Crystal & Space group & System & observed & Method & Remark & Result \\
\hline
Al4CO4 & Cmc21 & Pb substituting for Al (site 3 of 3), 6.25% Pb & - & optB88-vdW & - & net spin moment of the cell 1 μB; largest spin moment on one atom 0.269 μB \\
Fe3Pt2Pd & - & (101) film, about 10 Å thick ({301} on the underlying tetragonal axes), with Mn for the outermost Pt & - & hybrid DFT (HSE06) & - & net moment 2.14 μB/atom \\
cubic LaNb$_{26}$C$_{27}$ & #225 & - & - & SG4 & - & density of states within about 0.4 eV of the Fermi level 0.372 states/eV per atom \\
rhombohedral AuSb(11$\bar{2}$0) surface & #166 & film thickness 8.2 Å & - & MVS & - & work function 4.66 eV \\
tetragonal CrAu$_{12}$In$_3$ & #123 & Ag replacing In (AgIn) (site 1 of 2), 1 out of 6 & - & DFT (r2SCAN) & - & density of states within about 0.4 eV of the Fermi level 0.329 states/eV per atom; spin polarisation near the Fermi level 1.26 %; net spin moment of the cell 8.892 μB; largest spin moment on one atom 4.027 μB \\
triclinic NbS$_3$ & - & sheet, N = 2 layers & - & HSE06+D3 & - & cleavage energy 0.29 J/m2 \\
tetragonal Sr$_2$AgGa$_3$Ge$_4$ & #115 & neutral Ga self-interstitial (Ga$_{\mathrm{i}}$), pure-element reservoirs, 30-atom supercell & - & PET-OMat-S (machine-learned potential) & - & defect formation energy 1.32 eV \\
tetragonal Pt$_2$Pd$_9$Ag & #123 & neutral Ag-on-Pd antisite defect (AgPd) (site 4 of 4), simulation box of 24 atoms & - & DFT (r2SCAN) & - & mean outward shift of the defect site's first shell of neighbours 0.011 Å; largest shift of a host atom 0.028 Å \\
rhombohedral InSnBr$_3$(0001) surface & #148 & film thickness 14.2 Å & - & DFT-PBEsol & - & surface energy 0.07 J/m2 \\
GeSiC & P1 & - & - & DFT (r2SCAN) & - & density of states within about 0.4 eV of the Fermi level 0.137 states/eV per atom \\
YGaO3 & C2/c & neutral Ga-on-Y antisite (site 1 of 2), 40-atom cell & - & GW (G0W0@HSE06) & - & calculated widest gap near the Fermi level 5.427 eV; calculated gap between filled and empty levels 5.427 eV \\
Pd2Al & Pnma & - & - & DFT (LDA) & doubtful: it includes the strain energy of another functional's geometry & energy of formation -0.85 eV/atom \\
orthorhombic Ti$_2$Ni$_3$ & #63 & - & - & DFT (LDA) & doubtful: it includes the strain energy of another functional's geometry & energy of formation -0.45 eV/atom \\
MgBi2O6 & P42/mnm & Cr substituting for Bi, 1 in 8 & undoped MgBi2O6 (trirutile, P42/mnm): band gap 1.66 eV (powder, UV-Vis diffuse reflectance) & r2SCANh & - & calculated widest gap near the Fermi level 1.026 eV; calculated gap between filled and empty levels 1.026 eV; net spin moment of the cell 1 μB; largest spin moment on one atom 0.972 μB \\
Ga3BAs4 & P1 & Si substituting for B, 1 in 4 & - & DFT (r2SCAN) & - & lattice constant a 3.936 Å; lattice constant b 6.699 Å; lattice constant c 6.708 Å; mean distance from the doped site to its 4 nearest neighbours 2.437 Å; change in volume per atom 2.650 % \\
Mg4Sc5Al & P4/mmm & - & - & MACE-MPA-0 (machine-learned potential) & - & bulk modulus 55 GPa \\